Relaxed structures from a DFT study of interstitial Ni in ZrSiO4 (I41/amd)

They can include metastable forms and reference structures, such as a clean host or a free molecule. Learned potentials proposed many of the starting structures, and made any amorphous part.

A periodic cell (NiO168Si42Zr42, charge -1, atomic moments summing to 0.7 μB), relaxed in r2SCAN:
253
Lattice="-13.2452 0 5.988 -6.6226 -13.2452 0 3.3113 3.3113 14.9701" pbc="T T T"
O -4.523 -8.281 0.322
Si -3.314 -4.996 0.744
O -6.469 -12.791 1.104
O -6.609 -10.355 1.155
O -10.185 -12.896 1.707
O -3.306 -6.213 1.818
O -3.326 -3.794 1.831
Ni -1.614 0.201 1.968
Si -6.627 -4.962 2.248
Si -6.754 -11.518 2.318
Zr -3.389 -1.727 2.256
O -7.824 -8.255 2.704
O -5.387 -8.26 2.673
O -5.455 -1.693 2.663
O -1.24 -1.706 2.676
O -12.01 -11.572 3.335
O -5.405 -4.958 3.319
O -7.848 -4.947 3.317
O -7.732 -10.962 3.567
Zr -9.836 -11.601 3.711
Zr -9.932 -4.968 3.741
Zr -3.315 -4.984 3.745
Si -6.658 -1.654 3.747
Si -6.591 -8.246 3.767
O -9.959 -9.475 4.166
O -3.301 -7.063 4.173
O -9.93 -7.042 4.182
O -9.936 -2.876 4.16
O -3.345 -2.906 4.188
O -3.368 -0.47 4.157
O -13.239 -9.487 4.82
O -13.24 -7.055 4.816
O -6.625 -7.001 4.813
O -6.644 -2.867 4.823
O -6.635 -0.434 4.814
O -0.032 -0.401 4.816
O -6.436 -9.379 4.925
Zr -13.21 -11.584 5.229
Si -9.928 -8.273 5.244
Zr -13.243 -4.971 5.242
Zr -6.625 -4.945 5.247
Si -9.928 -1.66 5.234
Si -3.335 -1.667 5.242
Zr -6.613 -11.505 5.265
O -17.745 -11.574 5.64
O -15.317 -11.587 5.664
O -11.164 -11.611 5.696
O -8.709 -11.644 5.701
O -11.153 -4.967 5.666
O -8.714 -4.954 5.67
O -4.53 -4.974 5.674
O -2.088 -4.968 5.666
O -15.33 -8.284 6.311
O -11.144 -8.268 6.325
O -8.7 -8.28 6.311
O -11.143 -1.675 6.306
O -8.713 -1.656 6.311
O -4.543 -1.665 6.328
O -2.109 -1.656 6.31
O -4.488 -8.229 6.352
Si -16.544 -11.591 6.73
Si -9.94 -11.607 6.747
Zr -13.24 -8.281 6.739
Si -9.934 -4.963 6.739
Si -3.306 -4.965 6.739
Zr -13.228 -1.665 6.703
Zr -6.63 -1.641 6.743
Zr -6.594 -8.241 6.757
O -13.244 -10.363 7.167
O -6.624 -10.351 7.191
O -13.247 -6.192 7.167
O -6.62 -6.163 7.173
O -13.231 -3.759 7.151
O -6.621 -3.729 7.174
O -6.63 0.437 7.171
O 0.004 0.438 7.188
O -16.557 -10.374 7.808
O -9.929 -10.376 7.815
O -9.928 -6.183 7.812
O -3.292 -6.177 7.82
O -9.936 -3.745 7.814
O -3.31 -3.745 7.811
O -9.928 0.431 7.798
O -3.325 0.431 7.838
Si -13.259 -11.584 8.236
Si -6.629 -11.584 8.246
Zr -16.548 -8.291 8.235
Zr -9.925 -8.281 8.231
Zr -3.292 -8.27 8.239
Si -13.243 -4.967 8.234
Si -6.619 -4.947 8.245
Zr -9.942 -1.651 8.232
Zr -3.32 -1.655 8.24
O -14.459 -8.277 8.664
O -12.018 -8.273 8.662
O -7.838 -8.268 8.669
O -5.389 -8.265 8.674
O -7.851 -1.652 8.665
O -5.409 -1.652 8.67
O -1.226 -1.658 8.657
O -12.036 -1.645 8.654
O -18.672 -11.613 9.301
O -14.48 -11.583 9.307
O -12.038 -11.584 9.309
O -14.464 -4.959 9.306
O -12.025 -4.962 9.309
O -7.839 -4.954 9.315
O -5.397 -4.956 9.314
O -1.226 1.658 9.319
O 1.216 1.664 9.315
Zr -16.6 -11.593 9.722
Si -13.238 -8.269 9.733
Si -6.617 -8.274 9.738
Zr -9.931 -4.963 9.731
Zr -3.302 -4.962 9.732
Si -6.631 -1.651 9.737
Si -0.004 -1.658 9.725
Si -13.245 -1.623 9.736
Zr -3.322 1.656 9.735
O -16.558 -9.498 10.166
O -9.933 -9.495 10.154
O -9.931 -7.054 10.156
O -3.289 -7.054 10.155
O -9.941 -2.872 10.157
O -3.312 -2.873 10.157
O -9.94 -0.435 10.153
O -3.318 -0.434 10.167
O -13.235 -9.489 10.805
O -6.619 -9.498 10.805
O -6.619 -7.051 10.805
O -13.237 -7.047 10.804
O -13.243 -2.852 10.803
O -6.63 -2.87 10.81
O -6.629 -0.432 10.808
O -0.005 -0.438 10.794
Zr -13.258 -11.583 11.22
Si -16.541 -8.278 11.238
Si -9.93 -8.275 11.226
Si -3.294 -8.277 11.225
Zr -13.244 -4.95 11.227
Zr -6.617 -4.962 11.237
Si -9.941 -1.652 11.228
Si -3.316 -1.656 11.233
Zr -0.011 1.655 11.231
O 2.082 1.646 11.644
O -17.765 -11.581 11.656
O -15.332 -11.592 11.655
O -11.152 -4.961 11.652
O -8.713 -4.961 11.654
O -4.522 -4.96 11.652
O -2.083 -4.956 11.651
O -4.542 1.664 11.652
O -2.103 1.654 11.655
O -15.312 -8.282 12.3
O -11.147 -8.274 12.299
O -8.71 -8.278 12.295
O -4.519 -8.277 12.281
O -8.721 -1.652 12.301
O -4.537 -1.661 12.303
O -2.096 -1.659 12.302
O -11.16 -1.645 12.3
Si -16.548 -11.586 12.726
Zr -13.228 -8.271 12.727
Zr -6.612 -8.274 12.722
Si -9.932 -4.963 12.725
Si -3.303 -4.958 12.725
Zr -6.628 -1.652 12.728
Zr -0.003 -1.664 12.719
Zr -13.259 -1.631 12.717
Si -3.324 1.656 12.725
O -13.246 -10.365 13.148
O -13.236 -6.176 13.148
O -6.614 -6.169 13.139
O -13.244 -3.737 13.145
O -6.628 0.438 13.149
O -0.015 0.419 13.123
O -6.643 -10.386 13.16
O -6.615 -3.74 13.157
O -16.553 -10.366 13.798
O -9.935 -10.37 13.798
O -9.932 -6.182 13.796
O -3.297 -6.179 13.789
O -9.932 -3.743 13.796
O -3.31 -3.742 13.799
O -9.935 0.44 13.8
O -3.34 0.43 13.788
Zr -9.905 -8.275 14.224
Zr -3.279 -8.267 14.215
Si -13.237 -4.955 14.219
Si -6.614 -4.964 14.229
Zr -9.94 -1.654 14.222
Zr -3.317 -1.658 14.228
Si -0.023 1.621 14.215
Si -6.63 1.659 14.217
O -14.447 -8.272 14.646
O -12.008 -8.276 14.646
O -5.407 -8.255 14.572
O -7.818 -8.23 14.621
O -12.028 -1.657 14.645
O -7.848 -1.658 14.647
O -5.41 -1.657 14.647
O -1.222 -1.671 14.644
O -14.456 -4.959 15.294
O -12.018 -4.959 15.293
O -7.837 -4.964 15.294
O -5.396 -4.971 15.304
O -1.257 1.566 15.269
O 1.198 1.581 15.277
O -7.849 1.659 15.288
O -5.414 1.657 15.291
Si -13.227 -8.276 15.718
Si -6.584 -8.282 15.706
Zr -9.922 -4.967 15.721
Zr -3.304 -4.977 15.73
Si -6.629 -1.662 15.721
Zr -9.94 1.658 15.715
Zr -3.329 1.654 15.714
O -16.54 -9.496 16.139
O -9.913 -9.497 16.142
O -9.915 -7.058 16.141
O -9.936 -2.872 16.141
O -3.311 -2.871 16.148
O -9.937 -0.435 16.142
O -3.327 -0.438 16.137
O -13.237 -9.498 16.787
O -13.231 -7.055 16.788
O -6.63 -7.064 16.783
O -13.246 -2.875 16.789
O -6.622 -2.878 16.796
O -6.634 -0.436 16.786
Si -9.9 -8.277 17.221
Zr -13.235 -4.968 17.214
Zr -6.608 -4.98 17.236
Si -9.935 -1.655 17.215
Zr -6.636 1.655 17.211
O -11.146 -4.965 17.64
O -8.71 -4.952 17.637
O -8.723 1.655 17.631
O -4.561 1.663 17.642
O -15.317 -8.278 18.281
O -11.139 -8.277 18.276
O -11.156 -1.657 18.286
O -8.716 -1.656 18.288
Zr -13.219 -8.278 18.713
Si -9.925 -4.963 18.712
Si -9.944 1.651 18.701
O -13.233 -6.185 19.13
O -13.238 -3.751 19.136
O -6.626 2.873 19.136
O -9.929 0.428 19.77
O -9.95 2.871 19.765
Si -13.238 -4.971 20.209
O -12.027 -1.666 20.633

A periodic cell (NiO168Si42Zr42, charge +1, atomic moments summing to 1 μB), relaxed in r2SCAN:
253
Lattice="-13.2452 0 5.988 -6.6226 -13.2452 0 3.3113 3.3113 14.9701" pbc="T T T"
O -4.53 -8.271 0.318
Si -3.313 -4.956 0.744
O -6.662 -10.335 1.144
O -6.787 -12.787 1.191
O -9.924 -12.803 1.818
O -3.311 -6.176 1.817
O -3.315 -3.739 1.819
Si -6.722 -11.508 2.236
Si -6.625 -4.954 2.249
Zr -3.343 -1.651 2.25
O -7.841 -8.277 2.67
O -5.401 -8.275 2.66
O -1.232 -1.684 2.659
O -5.416 -1.646 2.674
O -12.03 -11.59 3.313
O -7.844 -4.956 3.322
O -5.405 -4.965 3.32
O -7.864 -11.515 3.356
Zr -9.962 -11.579 3.749
Si -6.617 -8.28 3.738
Zr -9.936 -4.963 3.75
Zr -3.313 -4.96 3.743
Si -6.634 -1.656 3.748
O -9.942 -9.495 4.164
O -9.937 -7.055 4.168
O -3.314 -7.053 4.162
O -9.989 -2.862 4.2
O -3.314 -2.869 4.165
O -3.306 -0.431 4.163
O -13.235 -9.501 4.811
O -6.586 -9.518 4.794
O -13.247 -7.067 4.811
O -6.624 -7.068 4.817
O -6.618 -2.877 4.818
O -6.635 -0.437 4.821
O -0.002 -0.439 4.783
Zr -13.236 -11.589 5.232
Si -9.935 -8.277 5.238
Zr -13.249 -4.999 5.227
Zr -6.621 -4.97 5.241
Si -3.305 -1.65 5.238
Zr -6.636 -11.599 5.258
Si -9.933 -1.63 5.255
O -15.314 -11.515 5.628
O -17.757 -11.556 5.655
O -11.151 -11.591 5.664
O -8.713 -11.597 5.675
O -11.16 -4.978 5.671
O -8.716 -4.975 5.663
O -4.531 -4.966 5.661
O -2.092 -4.966 5.661
O -15.337 -8.277 6.308
O -11.152 -8.28 6.313
O -8.709 -8.291 6.303
O -4.532 -8.269 6.311
O -8.713 -1.701 6.324
O -4.524 -1.651 6.308
O -2.082 -1.65 6.306
O -11.162 -1.535 6.35
Si -9.935 -11.596 6.742
Si -16.507 -11.522 6.711
Zr -13.242 -8.289 6.737
Zr -6.622 -8.277 6.734
Si -9.934 -4.997 6.733
Si -3.311 -4.965 6.734
Zr -13.336 -1.742 6.712
Zr -6.599 -1.661 6.734
O -13.259 -3.78 7.147
O -13.238 -10.375 7.162
O -6.619 -10.378 7.152
O -13.246 -6.205 7.159
O -6.625 -6.189 7.16
O -6.618 -3.75 7.16
O -6.627 0.431 7.165
O 0.007 0.435 7.151
Ni -11.555 0.095 7.721
O -9.934 -10.375 7.81
O -16.541 -10.349 7.824
O -9.93 -6.207 7.81
O -3.312 -6.184 7.807
O -9.937 -3.778 7.811
O -3.307 -3.745 7.806
O -3.31 0.431 7.81
O -9.69 0.464 7.778
Si -13.228 -11.593 8.234
Zr -16.554 -8.251 8.23
Zr -9.935 -8.292 8.231
Zr -3.315 -8.272 8.228
Si -13.247 -4.994 8.236
Si -6.622 -4.97 8.233
Zr -3.294 -1.657 8.232
Si 0.002 1.653 8.232
Zr -9.835 -1.747 8.278
O -14.466 -8.284 8.66
O -12.025 -8.287 8.659
O -7.843 -8.284 8.653
O -5.406 -8.279 8.653
O -12.032 -1.759 8.668
O -7.792 -1.677 8.666
O -5.372 -1.655 8.659
O -1.206 -1.654 8.652
O -18.64 -11.676 9.185
O -14.438 -11.57 9.326
O -12.013 -11.596 9.307
O -14.466 -4.975 9.304
O -12.024 -4.973 9.302
O -7.843 -4.967 9.304
O -5.403 -4.968 9.305
O -1.218 1.653 9.3
O 1.22 1.655 9.303
Si -13.245 -8.284 9.73
Si -6.624 -8.278 9.727
Zr -9.931 -4.998 9.739
Zr -3.311 -4.961 9.725
Si -13.267 -1.689 9.733
Si -6.576 -1.658 9.743
Si 0.011 -1.653 9.727
Zr -3.306 1.651 9.73
Zr -16.491 -11.557 9.751
O -9.917 -0.442 10.138
O -16.561 -9.493 10.162
O -9.933 -9.504 10.156
O -9.935 -7.069 10.156
O -3.312 -7.055 10.151
O -9.892 -2.889 10.17
O -3.302 -2.872 10.154
O -3.299 -0.435 10.156
O -13.242 -9.5 10.807
O -6.622 -9.497 10.801
O -13.245 -7.063 10.801
O -6.625 -7.059 10.8
O -13.266 -2.888 10.817
O -6.598 -2.875 10.812
O -6.604 -0.432 10.805
O 0.009 -0.432 10.798
Si -16.558 -8.265 11.229
Si -9.938 -8.287 11.229
Si -3.313 -8.276 11.216
Zr -13.247 -4.98 11.23
Zr -6.62 -4.966 11.226
Si -9.921 -1.652 11.229
Si -3.305 -1.654 11.228
Zr -6.601 1.659 11.238
Zr -0.003 1.658 11.223
O -17.773 -11.593 11.618
O -11.151 -4.968 11.648
O -4.53 -4.957 11.646
O -2.09 -4.953 11.645
O -15.34 -11.584 11.65
O -8.712 -4.978 11.652
O -4.526 1.657 11.653
O -2.09 1.66 11.652
O 2.087 1.662 11.656
O -15.338 -8.272 12.298
O -11.157 -8.279 12.3
O -8.719 -8.279 12.3
O -4.532 -8.274 12.295
O -11.152 -1.655 12.284
O -2.087 -1.652 12.301
O -8.707 -1.641 12.304
O -4.524 -1.65 12.302
Si -16.569 -11.588 12.72
Zr -13.247 -8.279 12.723
Zr -6.638 -8.272 12.718
Si -9.932 -4.966 12.724
Si -3.309 -4.949 12.714
Zr -13.239 -1.668 12.725
Zr -6.614 -1.654 12.732
Zr -0.001 -1.653 12.72
Si -3.308 1.661 12.726
O -6.636 -10.364 13.147
O -13.245 -6.187 13.147
O -6.621 -6.182 13.147
O -6.627 -3.743 13.149
O -0.019 0.44 13.142
O -13.248 -10.369 13.151
O -13.239 -3.75 13.15
O -6.625 0.441 13.151
O -16.572 -10.367 13.787
O -9.941 -10.365 13.796
O -9.936 -6.183 13.797
O -3.311 -6.174 13.781
O -9.931 -3.742 13.791
O -3.31 -3.735 13.794
O -9.947 0.438 13.789
O -3.315 0.443 13.798
Zr -9.939 -8.274 14.22
Zr -3.336 -8.249 14.182
Si -13.243 -4.969 14.223
Si -6.624 -4.962 14.22
Zr -9.926 -1.654 14.22
Zr -3.308 -1.642 14.221
Si -6.631 1.658 14.225
Si -0.038 1.659 14.21
O -14.47 -8.28 14.642
O -12.029 -8.277 14.645
O -7.848 -8.276 14.642
O -5.411 -8.264 14.632
O -12.017 -1.653 14.639
O -1.22 -1.647 14.644
O -7.839 -1.645 14.652
O -5.401 -1.645 14.651
O -14.464 -4.967 15.292
O -12.023 -4.967 15.293
O -7.842 -4.962 15.294
O -5.403 -4.955 15.291
O 1.183 1.643 15.285
O -7.852 1.658 15.296
O -5.415 1.659 15.301
O -1.242 1.664 15.295
Si -13.251 -8.278 15.713
Si -6.63 -8.272 15.712
Zr -9.932 -4.964 15.716
Zr -3.313 -4.928 15.708
Si -6.62 -1.645 15.725
Zr -9.939 1.658 15.715
Zr -3.329 1.661 15.72
O -16.561 -9.497 16.137
O -9.938 -9.497 16.139
O -9.932 -7.055 16.138
O -9.931 -2.87 16.138
O -3.314 -2.86 16.144
O -9.932 -0.43 16.143
O -3.313 -0.425 16.146
O -13.255 -9.495 16.79
O -13.251 -7.057 16.786
O -6.623 -7.055 16.788
O -13.239 -2.871 16.787
O -6.62 -2.865 16.796
O -6.625 -0.427 16.804
Si -9.937 -8.275 17.206
Zr -13.243 -4.959 17.211
Zr -6.623 -4.958 17.214
Si -9.932 -1.652 17.212
Zr -6.631 1.663 17.225
O -11.152 -4.969 17.636
O -8.713 -4.965 17.635
O -8.718 1.672 17.647
O -4.545 1.65 17.65
O -15.347 -8.28 18.288
O -11.153 -8.277 18.277
O -11.151 -1.655 18.286
O -8.716 -1.655 18.29
Zr -13.238 -8.259 18.695
Si -9.932 -4.973 18.706
Si -9.939 1.667 18.714
O -13.251 -6.172 19.124
O -13.242 -3.736 19.133
O -6.601 2.897 19.153
O -9.939 0.437 19.788
O -9.946 2.874 19.805
Si -13.244 -4.956 20.202
O -12.025 -1.648 20.631

A periodic cell (NiO168Si42Zr42, charge +3, atomic moments summing to 1 μB), relaxed in r2SCAN with forces of up to 0.14 eV/Å left:
253
Lattice="-13.2452 0 5.988 -6.6226 -13.2452 0 3.3113 3.3113 14.9701" pbc="T T T"
O -4.531 -8.305 0.337
Si -3.308 -4.954 0.744
O -6.767 -10.351 1.121
O -6.767 -12.833 1.217
O -9.911 -12.811 1.824
O -3.308 -6.173 1.819
O -3.31 -3.736 1.82
Si -6.762 -11.481 2.237
Si -6.626 -4.952 2.255
Zr -3.357 -1.658 2.26
O -1.204 -1.691 2.643
O -7.842 -8.283 2.678
O -5.404 -8.306 2.658
O -5.422 -1.646 2.681
O -12.024 -11.601 3.315
O -7.844 -4.957 3.33
O -5.402 -4.965 3.324
O -7.835 -11.524 3.394
Zr -9.962 -11.58 3.747
Si -6.616 -8.291 3.743
Zr -3.31 -4.955 3.748
Si -6.646 -1.66 3.747
Zr -9.936 -4.965 3.753
O -9.943 -9.505 4.165
O -9.938 -7.06 4.168
O -3.32 -7.052 4.161
O -3.311 -2.863 4.159
O -10.006 -2.847 4.218
O -3.291 -0.429 4.164
O -13.24 -9.52 4.81
O -6.571 -9.543 4.788
O -13.249 -7.087 4.809
O -6.621 -7.078 4.82
O -6.622 -2.874 4.824
O -6.644 -0.438 4.819
O -0.018 -0.383 4.796
Zr -13.222 -11.594 5.231
Si -9.934 -8.284 5.237
Zr -13.246 -5.026 5.211
Zr -6.62 -4.976 5.242
Si -3.287 -1.65 5.239
Si -9.932 -1.604 5.249
Zr -6.678 -11.584 5.339
O -15.348 -11.527 5.587
O -11.161 -11.603 5.664
O -8.733 -11.592 5.688
O -11.164 -4.988 5.668
O -8.718 -4.971 5.668
O -4.528 -4.964 5.663
O -2.089 -4.955 5.655
O -17.87 -11.74 6.017
O -15.34 -8.289 6.303
O -11.154 -8.289 6.31
O -8.707 -8.301 6.301
O -4.541 -8.264 6.318
O -8.729 -1.693 6.339
O -2.063 -1.659 6.301
O -4.512 -1.647 6.303
O -11.184 -1.455 6.345
Si -16.42 -11.483 6.744
Zr -13.246 -8.299 6.737
Zr -6.621 -8.264 6.748
Si -9.94 -5.009 6.73
Si -3.306 -4.965 6.735
Zr -13.401 -1.802 6.673
Zr -6.575 -1.67 6.725
Si -9.954 -11.602 6.756
O -13.251 -6.208 7.15
O -13.259 -10.391 7.161
O -6.635 -10.376 7.174
O -6.627 -6.184 7.161
O -13.211 -3.772 7.168
O -6.62 -3.747 7.163
O -6.65 0.425 7.159
O -0.004 0.442 7.175
Ni -11.591 0.195 7.484
O -9.952 -10.382 7.815
O -9.928 -6.21 7.813
O -3.31 -6.184 7.808
O -9.967 -3.772 7.799
O -3.307 -3.744 7.806
O -9.793 0.412 7.766
O -3.319 0.422 7.815
O -16.415 -10.352 7.86
Si -13.23 -11.606 8.237
Zr -9.934 -8.304 8.232
Zr -3.313 -8.273 8.234
Zr -16.55 -8.232 8.235
Si -13.238 -5.008 8.238
Si -6.622 -4.967 8.238
Zr -3.28 -1.663 8.242
Zr -9.776 -1.802 8.298
Si -0.006 1.656 8.261
O -11.993 -1.453 8.624
O -14.468 -8.275 8.658
O -12.029 -8.291 8.653
O -7.842 -8.281 8.655
O -5.403 -8.274 8.664
O -7.785 -1.678 8.674
O -5.369 -1.654 8.65
O -1.199 -1.659 8.653
O -18.558 -11.738 8.954
O -14.458 -11.623 9.314
O -12.022 -11.6 9.31
O -14.461 -4.969 9.299
O -12.014 -4.988 9.298
O -7.851 -4.955 9.301
O -5.403 -4.974 9.309
O -1.228 1.651 9.319
O 1.214 1.661 9.32
Si -13.246 -8.284 9.729
Si -6.626 -8.28 9.732
Zr -3.308 -4.966 9.726
Si 0.017 -1.654 9.73
Si -13.245 -1.603 9.721
Zr -3.31 1.642 9.741
Zr -16.471 -11.544 9.798
Zr -9.929 -5.025 9.752
Si -6.556 -1.658 9.751
O -9.896 -0.442 10.126
O -16.58 -9.491 10.169
O -9.937 -9.514 10.152
O -9.937 -7.082 10.154
O -3.278 -7.057 10.166
O -9.914 -2.883 10.159
O -3.302 -2.878 10.156
O -3.299 -0.443 10.161
O -13.258 -9.508 10.797
O -6.627 -9.497 10.807
O -13.243 -7.059 10.796
O -6.634 -7.06 10.805
O -6.591 -2.879 10.81
O -13.172 -2.846 10.751
O -6.597 -0.433 10.808
O 0.011 -0.438 10.805
Si -16.569 -8.26 11.236
Si -9.945 -8.301 11.226
Si -3.284 -8.278 11.23
Zr -13.241 -4.966 11.217
Zr -6.614 -4.968 11.233
Si -3.302 -1.661 11.233
Si -9.918 -1.643 11.231
Zr -0.007 1.651 11.233
Zr -6.598 1.653 11.251
O -17.789 -11.593 11.597
O -11.147 -4.972 11.642
O -8.713 -4.982 11.648
O -2.083 -4.955 11.645
O -15.353 -11.576 11.659
O -4.525 -4.965 11.653
O -4.531 1.65 11.654
O -2.095 1.653 11.658
O 2.083 1.66 11.659
O -15.345 -8.272 12.295
O -11.164 -8.288 12.293
O -8.726 -8.286 12.299
O -4.523 -8.268 12.293
O -4.522 -1.658 12.307
O -2.084 -1.663 12.306
O -11.149 -1.634 12.281
O -8.702 -1.65 12.298
Si -16.591 -11.585 12.724
Zr -13.254 -8.276 12.713
Zr -6.657 -8.28 12.706
Si -9.932 -4.968 12.723
Si -3.301 -4.949 12.714
Zr -13.224 -1.665 12.727
Zr -6.613 -1.66 12.738
Zr 0 -1.662 12.722
Si -3.314 1.656 12.729
O -13.252 -10.371 13.148
O -6.646 -10.368 13.15
O -13.246 -6.181 13.133
O -6.627 -3.752 13.148
O -13.239 -3.744 13.125
O -6.63 0.439 13.149
O -0.028 0.43 13.148
O -6.612 -6.197 13.155
O -16.598 -10.365 13.789
O -9.948 -10.371 13.797
O -9.935 -6.187 13.793
O -3.292 -6.182 13.78
O -9.931 -3.742 13.787
O -3.303 -3.744 13.804
O -9.964 0.439 13.787
O -3.319 0.438 13.802
Zr -9.945 -8.278 14.212
Zr -3.403 -8.233 14.155
Si -13.243 -4.963 14.207
Si -6.624 -4.969 14.221
Zr -9.922 -1.655 14.221
Zr -3.308 -1.641 14.222
Si -6.639 1.657 14.223
Si -0.066 1.653 14.207
O -14.468 -8.278 14.629
O -12.026 -8.276 14.631
O -7.852 -8.283 14.641
O -5.416 -8.307 14.639
O -12.016 -1.657 14.636
O -1.216 -1.658 14.647
O -7.837 -1.648 14.655
O -5.399 -1.65 14.656
O -14.46 -4.958 15.283
O -12.027 -4.96 15.284
O -7.841 -4.969 15.296
O -5.402 -4.957 15.292
O 1.164 1.636 15.282
O -7.858 1.655 15.298
O -5.425 1.654 15.303
O -1.253 1.661 15.305
Si -13.248 -8.278 15.687
Si -6.644 -8.283 15.716
Zr -9.935 -4.968 15.708
Zr -3.323 -4.918 15.714
Si -6.619 -1.65 15.729
Zr -9.946 1.657 15.72
Zr -3.343 1.656 15.715
O -9.931 -9.504 16.136
O -9.922 -7.06 16.132
O -9.931 -2.878 16.138
O -9.929 -0.431 16.145
O -16.531 -9.498 16.154
O -3.31 -2.863 16.154
O -3.312 -0.426 16.151
O -13.247 -9.493 16.774
O -13.241 -7.065 16.774
O -6.613 -7.067 16.79
O -13.235 -2.875 16.79
O -6.617 -2.869 16.803
O -6.624 -0.433 16.813
Si -9.919 -8.28 17.192
Zr -13.249 -4.952 17.197
Zr -6.627 -4.96 17.21
Si -9.932 -1.658 17.208
Zr -6.642 1.646 17.213
O -11.166 -4.996 17.641
O -8.717 -4.978 17.635
O -4.558 1.649 17.653
O -8.716 1.676 17.657
O -15.33 -8.285 18.344
O -11.139 -8.281 18.261
O -11.148 -1.671 18.288
O -8.718 -1.664 18.291
Zr -13.194 -8.273 18.609
Si -9.939 -4.992 18.702
Si -9.945 1.667 18.711
O -13.244 -3.768 19.132
O -13.3 -6.234 19.163
O -6.604 2.927 19.155
O -9.949 0.427 19.782
O -9.969 2.868 19.816
Si -13.255 -4.982 20.206
O -12.014 -1.644 20.638
